Computed values

We ran r2SCAN+rVV10 on zinc blende ZnO with Mg on 8.33% of the cation sites (stress-free, one quasi-random Zn44Mg4O48 cell) (remark: not checked against measurements) and found that its a-axis length is 4.540 Å.
We ran DFT-LDA on polar Pca2₁ Hf0.5Zr0.5O2 with cation-site fractions of 3.12% Ge and 3.12% Ti (stress-free, one quasi-random Hf15Zr15GeTiO64 cell) (remark: not checked against measurements) and found that its a-axis length is 5.199 Å, its unit-cell dimension along the b axis is 4.977 Å and its c is 5.002 Å.
When BePd2 in I4/mmm is calculated with r2SCAN meta-GGA, the unit cell dimension a is 2.7541 Å and the lattice constant c is 9.7928 Å. In the lab, BePd2 (I4/mmm) shows a = 2.75, c = 9.715 Å (295 K, powder X-ray diffraction).
We ran r2SCAN+rVV10 on polar Pca2₁ ZrO2 with cation-site fractions of 12.5% Lu and 12.5% Nb (stress-free, one quasi-random Zr24Lu4Nb4O64 cell) (remark: not checked against measurements) and found that its a-axis length is 5.271 Å, its unit-cell dimension along the b axis is 5.058 Å and its c is 5.086 Å.
We ran r2SCAN meta-GGA on Rh2MoO6 in P42/mnm and found that its unit cell dimension a is 4.606 Å and its lattice constant c is 9.082 Å. As measured, Rh2MoO6 (P42/mnm) has a = 4.606, c = 9.063 Å (diffraction).
We ran DFT (PBEsol) on layered hexagonal (held flat) Al0.83Sc0.17N with Lu on 4.17% of the cation sites (stress-free, one quasi-random Al38Sc8Lu2N48 cell) (remark: not checked against measurements) and found that its a-axis length is 3.391 Å and its c is 4.252 Å.
When wurtzite GaN with Sc on 8.33% of the cation sites ((0001) film at -1% biaxial strain, one quasi-random Ga44Sc4N48 cell) is calculated with r2SCAN+rVV10 (remark: not checked against measurements), the a-axis length is 3.173 Å and the c is 5.220 Å.
We ran r2SCAN+rVV10 on zincblende GaN with 18.8% Si and 6.25% charge-compensating vacancies on the cation sublattice (stress-free, one quasi-random Ga36Si9N48 cell) (remark: not checked against measurements) and found that its a-axis length is 4.419 Å.
When WPt2 in Immm (axes a < b < c) is calculated with r2SCAN meta-GGA, the unit cell dimension a is 2.773 Å, the length of lattice vector b is 3.956 Å and the lattice constant c is 8.300 Å.
We ran r2SCAN+rVV10 on the 8-formula-unit perovskite BaTiO3 cell containing 2 Ga in place of Ti and 1 vacant O site (lowest arrangement found, stress-free, space group P4mm, pseudocubic axes a ≤ b ≤ c) (remark: not checked against measurements) and found that its unit-cell dimension a is 3.949 Å, its length of lattice vector b is 3.949 Å, its lattice constant c is 4.098 Å, its volume per f.u. is 63.91 Å^3 and its mean interoctahedral B–X–B bond angle is 173.3 °.
When wurtzite AlN with Gd on 8.33% of the cation sites ((0001) film at -3% biaxial strain, one quasi-random Al44Gd4N48 cell) is calculated with r2SCAN meta-GGA (remark: not checked against measurements), the a-axis length is 3.077 Å and the c is 5.142 Å.
When C15 LaNi2 is calculated with r2SCAN meta-GGA, the unit cell dimension a is 7.311 Å. Experiment gives it a = 7.247 Å (diffraction).